CaAuP (P63/mmc) / HSE / average volume per atom: 20.9 Å3/atom [lab value: volume 20.47 Å³/atom (diffraction)]
BaSrMgAs2 (Cmc21), at 0.5 GPa / GGA-PBEsol / average volume per atom: 29.2 Å3/atom
GaAl2Sb3 (I-4m2), at 0.5 GPa / GGA-PBEsol (remark: without LO-TO splitting) / highest Γ-point phonon frequency: 337 cm-1
Mg2TaCu (I4/mmm) / r²SCAN / intrinsic resistivity at 300 K: 36.0 μΩ cm
LaAg2Zn (R-3m), on the lattice of SrAg2Zn / HSE / calculated Eg: 0.00 eV
CoAl3 (Cmcm) / PET-OMAD-S (machine-learned potential) / arithmetic mean of the Voigt and Reuss shear moduli: 56.14 GPa / Young's modulus (Voigt–Reuss–Hill average): 147.0 GPa / Voigt-Reuss-Hill Poisson ratio ν_VRH: 0.309 / vL (polycrystal): 6.851 km/s / S-wave velocity of the polycrystalline material: 3.600 km/s / ΘD (elastic): 504.6 K
ordered Cs1.5Rb0.5N3Br (P4) / HSE / calculated Eg: 5.24 eV
WH (P63/mmc), -1.5% biaxial strain in the (0001) plane / LAK / average volume per atom: 8.9 Å3/atom
KHI2 (I4/mcm), +3% biaxial strain in the (001) plane, other dimensions held / r2SCAN+D3(BJ)-ATM / one-third of the trace of the high-frequency dielectric tensor: 3.184 / n_avg (long-wavelength limit, mean over directions): 1.784 / refractive index difference ne − no: -0.247
Y2ScGaN (P4/mmm) / r²SCAN / product of resistivity and electron mean free path along the c direction: 21.23 10⁻¹⁶ Ω m²
AgSn (Amm2) / r²SCAN / E_form: 0.15 eV/atom
ordered In1.5Ga0.5S3 (R3) / GGA-PBEsol / hole conductivity effective mass (directional harmonic mean): 0.645 m₀